Calculated properties

Formula  Symmetry  System  Theory  Remark  Result  experiment
cobalt boride Co23B6  #225  (111) face  PET-MAD, on structures that it relaxed and DFT didn't  on (111), next to Co  MLIP activation barrier Ea for dissociation of adsorbed N2 at MLIP-optimized geometries 0.29 eV; co-adsorption energy of neighbouring N2 fragments from a machine-learning interatomic potential at its own optimised geometries -2.34 eV  -
intermetallic Sc5Tl4  #193  -  DFT-r2SCAN  the magnetic order is undecided  maximum on-site magnetic moment 0.21 Bohr magnetons; magnetisation μ0M 0.05 T; absolute DOS spin polarization at EF 34 %; energy by which FM order is favored over the best competing order 1 meV per magnetic atom  -
intermetallic Y2ScRu  #62  (010) face  DFT-r2SCAN  -  specific surface energy 1.22 J m-2  -
MnP-type iron arsenide  -  (210) face  DFT-r2SCAN  -  specific surface energy 1.09 J m-2  -
rubidium silver sulfide RbAg3S2  #12  -  DFT-r2SCAN  -  computed Eg^dir 0.65 eV  -
intermetallic CoAl2  #227  boron interstitial  DFT-r2SCAN  -  binding energy (BE) of one additional B atom -0.07 eV; change in cell volume induced by one extra boron atom 11.1 Å3; change in total magnetic moment of the cell on adding one B atom 0.00 Bohr magnetons  -
LiZnPS4 (lithium zinc thiophosphate)  #82  -  DFT-HSE06  -  computed bandgap 3.85 eV  optical gap = 3.38 eV (at an unstated temperature)
GeSb2Te4 (GST124)  #160  (0001) face  r2SCAN+D4  -  specific surface energy 0.14 J m-2  -
copper cadmium gallium sulfide CuCd2GaS4  #121  (110) face  DFT-r2SCAN  -  specific surface energy 0.49 J m-2  -
intermetallic CaPtCd2  #63  (112) face  DFT-r2SCAN  -  work function Φ 3.57 eV  -
LaIr3Ga2  P6/mmm  -  DFT-r2SCAN  -  formation energy from the elements -0.75 eV atom⁻¹  -
GdTaO4 (gadolinium tantalate)  #13  -  DFT-r2SCAN  -  modulus of rigidity 74 GPa; Young's modulus 193 GPa  -
MgZrN2  I41/amd  -  r2SCANh  -  formation energy from the elements -1.63 eV atom⁻¹  -
MgTe2O5  #60  -  DFT-r2SCAN  -  magnetic moment 0.00 μ_B/atom  -
AgAl3As2Te2  #115  -  DFT-HSE06  -  computed bandgap 1.55 eV  -
aluminum zirconium nitride AlZr3N2  #194  (10-10) face  r2SCAN+rVV10  -  work function Φ 3.41 eV  -
Sr2Ag2Al  Fdd2  neutral Sr vacancy  DFT-r2SCAN  -  change in net spin moment caused by a single vacancy 0.00 Bohr magnetons  -
trirutile Cr2WO6  -  -  r2SCAN+U+rVV10  -  ρ_calc 6.86 g/cm^3; formation energy ΔEcp relative to the most competing phases -28 meV per atom  density = 6680 kg/m³
Sr3SbBO3  #194  -  QSGW  -  QSGW direct band gap 4.31 eV  -
niobium tungsten selenide Nb3WSe8  #8  -  r2SCAN+D4  -  modulus of rigidity 27 GPa; Young's modulus 68 GPa  -
bismuth nickel oxide Bi2NiO6  #150  -  r2SCAN+rVV10  -  formation energy from the elements -1.07 eV atom⁻¹  -
calcium cobalt silicide CaCo2Si3  #139  -  DFT-r2SCAN  the magnetic order is undecided  magnetic moment 0.03 μ_B/atom  -
Cr8Hf7ZrF48  I4/mmm  -  r2SCAN+U  the magnetic order is undecided  maximum on-site magnetic moment 3.17 Bohr magnetons; magnetisation μ0M 0.00 T; energy by which FM order is favored over the best competing order -1 meV per magnetic atom  -
weberite-type La3TaO7  -  -  DD-RSH-CAM with spin-orbit coupling  -  computed bandgap 6.13 eV  band gap = 4.6 eV (orthorhombic weberite)
scandium gallium antimonide Sc5Ga2Sb  #140  -  r2SCAN+rVV10  -  magnetic moment 0.26 μ_B/atom  -
Sn8(SCN)7(SeCN)F8  #8  -  HSE06+D3  -  formation energy from the elements -0.56 eV atom⁻¹  -
Sc2Ir5SiB2  #127  (311) face, different surface termination  DFT-r2SCAN  -  specific surface energy 2.08 J m-2  -
intermetallic La3Ag5Zn6  #71  -  DFT-r2SCAN  -  magnetic moment 0.00 μ_B/atom  -
barium magnesium oxide BaMgO2  #152  -  G0W0 with the Bethe-Salpeter equation (from r2SCAN)  estimated for the indirect exciton, with the direct one at 5.05 eV  computed Eg^opt (G0W0+BSE) 4.94 eV  -
MnTi3V8O28  R-3  -  DFT-r2SCAN  -  compression modulus 64 GPa  -
intermetallic Nb6RhAu  #200  -  DFT-r2SCAN  +2.08 eV and +1.89 eV on other faces  r2SCAN adsorption energy of H relative to that of CO 2.14 eV  -
intermetallic Fe7Ir  #229  (110) face  DFT-r2SCAN  -  specific surface energy 2.51 J m-2  -